Calculated properties

compound	symmetry	case	theory	remark	result	measured
GaNiLa₂	P2₁/m, no. 11	-	DFT (r2SCAN)	-	ρ 6.74 g/cc; decomposition energy ΔEd (compound minus competing phases) 14 meV per atom; cohesive energy of the solid 4.31 eV/atom; DOS at EF 0.85 per eV per atom	-
MgMn2S4	I41/amd	-	hybrid DFT (HSE06)	-	theoretical band gap 0.9 eV	-
InPrTe₂	R-3m, no. 166	-	hybrid DFT (HSE06)	4f levels left out	theoretical smallest direct band-gap energy Eg,dir 1.14 eV	-
Al₄BaS₇(011) surface	Pmn2₁, no. 31	-	DFT (r2SCAN)	may be polar	specific surface energy 0.6 J/m^2	-
SbAsSe₃	P2₁/c, no. 14	-	hybrid DFT (HSE06)	-	theoretical smallest direct band-gap energy Eg,dir 1.91 eV	-
half-Heusler ScNiSb	F-43m	-	the RPA on a second structure type (on r²SCAN's orbitals)	-	RPA total energy of the PbFCl-type polymorph relative to this structure 162 meV per atom; unsigned energy difference vs. the PbFCl-type structure (RPA) 162 meV per atom	-
Ti₃Fe₇O₁₅	Cc, no. 9	-	r²SCAN+U	-	total magnetic moment per atom 0.0 μB/atom	-
IrMg₃O₆	R3, no. 146	u: 4.7, double counting: following, bands: pbesol, kelvin: 600	PBEsol+DMFT at 600 K with U = 4.7 eV, paramagnetic	-	DMFT spectral gap in the paramagnetic state 0.5 eV; largest long-lived local moment along one axis in paramagnetic DMFT 1.97 μB; largest instantaneous local magnetic moment along one axis from DMFT 2.362 μB	-
Zn₅SeS₄	I-4m2, no. 119	-	r²SCANh	-	theoretical smallest direct band-gap energy Eg,dir 3.07 eV; ρ 4.39 g/cc; decomposition energy ΔEd (compound minus competing phases) 6 meV per atom	-
TaNiTe2	Pmna	-	r²SCAN+rVV10	-	ρ 9.07 g/cc; decomposition energy ΔEd (compound minus competing phases) -4 meV per atom; cohesive energy of the solid 4.98 eV/atom; DOS at EF 0.41 per eV per atom	-
Mg₂Ge₃O₈	C2/m, no. 12	-	DFT (r2SCAN)	-	bulk modulus B0 162 GPa	-
Fe₂Sr₃O₅	Immm, no. 71	-	DFT (HSE06)	-	energy gap Eg of the HSE06 starting point for one-shot GW 2.10 eV	-
Be₂BaN₂	I4/mcm, no. 140	-	hybrid DFT (HSE06)	-	theoretical smallest direct band-gap energy Eg,dir 2.38 eV	-
WCo3	P-6m2	-	DFT (r2SCAN)	-	ρ 12.21 g/cc; decomposition energy ΔEd (compound minus competing phases) 305 meV per atom; cohesive energy of the solid 5.23 eV/atom; DOS at EF 0.93 per eV per atom	-
TlNi₆Pr₁₂(100) surface	Im-3, no. 204	spin-restricted	DFT (r2SCAN)	-	work function φ 2.9 eV	-
Au₂CdSiSeS₃	Cm, no. 8	-	derived from DFT (r²SCAN)	-	r2SCAN mean-field band gap underlying one-shot GW 1.05 eV	-
Tb5AsS5	C2/m	-	DFT (r2SCAN)	4f moments left out	total magnetic moment per atom 0.0 μB/atom	-
La₅Sb₄S(310) surface	I4/m, no. 87	-	DFT (r2SCAN)	-	work function φ 3.3 eV	-
Ru₄Mn₂BaO₁₁	P6₃mc, no. 186	-	DFT (r2SCAN)	-	bulk modulus B0 157 GPa	-
Rb₂TeS₄	C2/m, no. 12	-	r²SCAN+rVV10, harmonic	-	min ω_opt(Γ) (r2SCAN, < 0 if imaginary) 43 cm⁻¹; highest Γ-point phonon frequency without LO-TO splitting (r2SCAN) 480 cm⁻¹; r2SCAN minimum phonon frequency ω_min over cell-doubling modes (< 0 if imaginary) 33 cm⁻¹; most negative vibrational frequency with the r2SCAN meta-GGA (0 if all frequencies are real) 0 cm⁻¹; maximum phonon energy ħω_max (r²SCAN) 481 cm⁻¹; mode-averaged phonon frequency ω_avg from the r2SCAN meta-GGA 155 cm⁻¹	-
ZnBa₄Si₃	Pmm2, no. 25	-	DFT (r2SCAN)	-	ρ 4.36 g/cc; decomposition energy ΔEd (compound minus competing phases) 48 meV per atom; DOS at EF 0.29 per eV per atom	-
TiAgF₆	P-1, no. 2	-	r²SCAN+U+rVV10	-	average volume per atom 13 A^3/atom	volume 14.10 Å³/atom (diffraction)
Pb4SnTe5	R-3m	-	r²SCAN+rVV10	-	rigidity modulus 28 GPa; modulus of elasticity in tension 70 GPa	-
BiRu2O7	I212121	-	DFT (r2SCAN)	-	ρ 6.58 g/cc; decomposition energy ΔEd (compound minus competing phases) 94 meV per atom; cohesive energy of the solid 4.46 eV/atom; DOS at EF 0.17 per eV per atom	-